Calculated properties

When GeSiO4 (I41md, No. 109) (+3% biaxial strain in the (001) plane) is calculated with r2SCAN, the atomic volume is 8.9 Å3/atom.
We ran r2SCAN on CsIH6 (R-3m, No. 166) and found that its atomic volume is 19.5 Å3/atom.
We ran mBEEF on Ti2MoAl (P4/mmm, No. 123) and found that its atomic volume is 15.8 Å3/atom.
We ran rev-vdW-DF2 on HfTiVTe6 (P3m1, No. 156) (+1.6% biaxial strain in the (0001) plane) and found that its atomic volume is 27.6 Å3/atom.
When SrTi2HfO6 (P4/mmm, No. 123) (at 6 GPa) is calculated with r2SCAN, the atomic volume is 11.2 Å3/atom.
We ran HISS on niobium monosulfide (NbS) (P-6m2, No. 187) (+1.5% uniaxial strain along [1-100]) and found that its atomic volume is 15.2 Å3/atom. As measured, unstrained NbS (P-6m2) has a volume of 15.55 Å³/atom (diffraction).
When Hf3Mn2Ag (P4/mmm, No. 123) is calculated with HSE06, the atomic volume is 17.2 Å3/atom.
When K3Na2AuO2Te (P-4m2, No. 115) (+2% biaxial strain in the (001) plane) is calculated with LDA, the atomic volume is 25.7 Å3/atom.
When CTe2 (P42/mnm) is calculated with r²SCAN+D4, the atomic volume is 36.9 Å3/atom.
When LiFeBr2I2 (C2, No. 5) is calculated with SevenNet-0 (machine-learned potential), the atomic volume is 37.3 Å3/atom.
When NaAuTe2 (C2/m) (-1% biaxial strain in the (001) plane) is calculated with PBEsol, the atomic volume is 30.8 Å3/atom.
When Y4CuO7 (C2/m, No. 12) is calculated with MACE-MPA-0 (machine-learned potential), the atomic volume is 13.3 Å3/atom.
When CrPd6Au2 (C2/m, No. 12) is calculated with PBEsol (remark: not the ground state), the atomic volume is 14.9 Å3/atom.
We ran r2SCAN on Sn5Pb3Si2 (Imm2) (-4.5% biaxial strain in the (010) plane) and found that its atomic volume is 32.1 Å3/atom.
We ran r²SCAN+D3(BJ) on HfSnO4 (P-3m1, No. 164) and found that its atomic volume is 13.5 Å3/atom.
We ran vdW-DF2 on KTlBiH (P3m1, No. 156) and found that its atomic volume is 33.8 Å3/atom.
We ran LDA on ferrous pyrophosphate (Fe2P2O7) (C2/m, No. 12) (-0.5% uniaxial strain along [010]) and found that its atomic volume is 10.4 Å3/atom. When unstrained Fe2P2O7 (P21/c) is measured, the volume is 11.11 Å³/atom (298 K, diffraction).
When Ca3MnBi2O9 (P-3m1, No. 164) is calculated with PBEsol, the atomic volume is 13.7 Å3/atom.
When Pb3Zn3S2Se4 (Cm) is calculated with SevenNet-l3i5 (machine-learned potential), the atomic volume is 29.4 Å3/atom.
When PdO2F5 (P1, No. 1) is calculated with LDA, the atomic volume is 11.2 Å3/atom.
We ran PBEsol on GeMn2F6 (P-31m, No. 162) and found that its atomic volume is 13.6 Å3/atom.
When Li3N (P6/mmm) is calculated with PBEsol, the atomic volume is 10.9 Å3/atom. When it is measured, the volume is 11.36 Å³/atom (diffraction).
We ran PBEsol on Pu2SOF2 (P-4m2, No. 115) (P-4m2 order with 33% unlike pairs) and found that its atomic volume is 17.0 Å3/atom.
We ran r²SCAN+rVV10 on FeCo3 (I4/mmm, No. 139) and found that its atomic volume is 10.9 Å3/atom.